With GGA-PBEsol, we obtain for NaAgB2Se4 (space group I422) a volume of 18 Å³ per atom. With GGA-PBE, we obtain for GaB4P5 (space group Cm) a mean distance from the Ga site to its 4 nearest neighbours of 2.279 Å. With GGA-PBEsol, we obtain for ZrSiC2 (space group R3m) ((0001) in-plane biaxial strain of +3.6%, no out-of-plane cell relaxation) (remark: doubtful) a static permittivity of 20. Calculations on Zn4SeS3 (space group P-43m) (at 5 GPa) with GGA-PBEsol yield a static permittivity of 9. With r²SCAN+D3(BJ), we obtain for In6TeSe2S3 (space group Cm) (-3.6% uniaxial deformation along [100], cell otherwise fixed) a hole mass (harmonic mean over directions) of 0.269 m_e. With PW91, we obtain for β-quartz SiO2 a calculated band gap of 5.7 eV. Experimentally, SiO2 (phase not stated) has a band gap of 9.0 eV (300 K). Calculations on Ti3VSi8 (space group Amm2) with r²SCAN yield a lattice constant a of 7.112 Å, a lattice constant b of 3.497 Å, a lattice constant c of 13.36 Å, a density of 4.192 g/cm³, a mean distance to the nearest neighbour of 2.474 Å and a shortest distance from Ti to its first shell of neighbours of 2.552 Å. Calculations on Tl3AsSe3 (space group R3m) (at 2 GPa) with MS2 yield a calculated band gap of 0.3 eV. Experiment gives Tl3AsSe3 (R3m) at ambient pressure a band gap of 1.3 eV. With PET-OMat-S (machine-learned potential), we obtain for MnCu3 (space group P4/mmm) (remark: not the ground state) a shear modulus (Hill average) of 42.46 GPa, a Young's modulus (Hill average) of 113.3 GPa, an elastic constant C11 of 156.7 GPa, an elastic constant C12 of 67.13 GPa, an elastic constant C13 of 110.5 GPa and an elastic constant C33 of 148.6 GPa. Calculations on Nb2GeSn (space group P3m1) with GGA-PBE yield a density of states within about 0.2 eV of the Fermi level of 0.971 states/eV per atom. With GGA-PBEsol, we obtain for a sheet of HfNI (+2% biaxial strain in its plane) (remark: without LO-TO splitting) a top optical phonon of 660 cm⁻¹. Calculations on CoAl2Cu (space group P-6m2) with PET-OMat-S (machine-learned potential) (remark: without LO-TO splitting) yield a top optical phonon of 343 cm⁻¹. Calculations on TiReS4 (space group P-6m2) (at the lattice parameters of WReS4) with PBE+D3(BJ) yield a net moment of 0.1 μB per atom. With GGA-PBE, we obtain for Ge3SiO8 (space group C2/m) ([001] axis strained uniaxially by -1%) a hole mass (harmonic mean over directions) of 1.353 m_e, an energy relative to the unstrained cell of 0.621 meV/atom and a uniaxial stress, positive in tension of -2.067 GPa. With GGA-PBEsol, we obtain for SnGe5N8 (space group I-4) a lowest optical phonon at the zone centre (negative if imaginary) of 103.9 cm⁻¹, a mean electronic relative permittivity of 6.137 and a long-wavelength refractive index (mean over directions) of 2.477. Calculations on Rb4HfSe4 (space group P-43m) with MACE-MPA-0 (machine-learned potential) yield a bulk modulus of 15 GPa. Calculations on Ru3RhAl4 (space group P4/mmm) (P4/mmm-ordered, unlike-pair fraction 50%) with r²SCAN yield an energy relative to the Im-3m order of -3.686 meV/atom. With GGA-PBEsol, we obtain for NbO2 (space group P42/mnm) (at the lattice parameters of VO2) a density of states within about 0.2 eV of the Fermi level of 0.489 states/eV per atom. Calculations on CoRu (space group P4/nmm) with GGA-PBEsol yield a net moment of 0.6 μB per atom. With GGA-PBEsol, we obtain for Y2Fe2O3S3 (space group P-4m2) an energy of formation of -1.6 eV per atom. Calculations on galena (PbS) (space group Fm-3m) (+1.5% uniaxial strain along [110]) with PW91 yield a volume of 27 Å³ per atom. In the lab, unstrained PbS (Fm-3m) shows a volume of 25.86 Å³/atom (120 K, diffraction). With r²SCAN, we obtain for TiRuO4 (space group P-421m) a lattice constant a of 4.611 Å, a lattice constant c of 5.912 Å, a density of 5.626 g/cm³, a mean distance to the nearest neighbour of 1.932 Å, a shortest distance from Ru to its first shell of neighbours of 1.933 Å and a longest distance from Ru to its first shell of neighbours of 2.018 Å. With LAK, we obtain for Ta3NbC4 (space group Pmmm) ([001] axis strained uniaxially by +1.5%) a calculated band gap of 0.0 eV. With r²SCAN, we obtain for KLaZr2O6 (space group Pmm2) (remark: doubtful) a hole mass (harmonic mean over directions) of 2.071 m_e.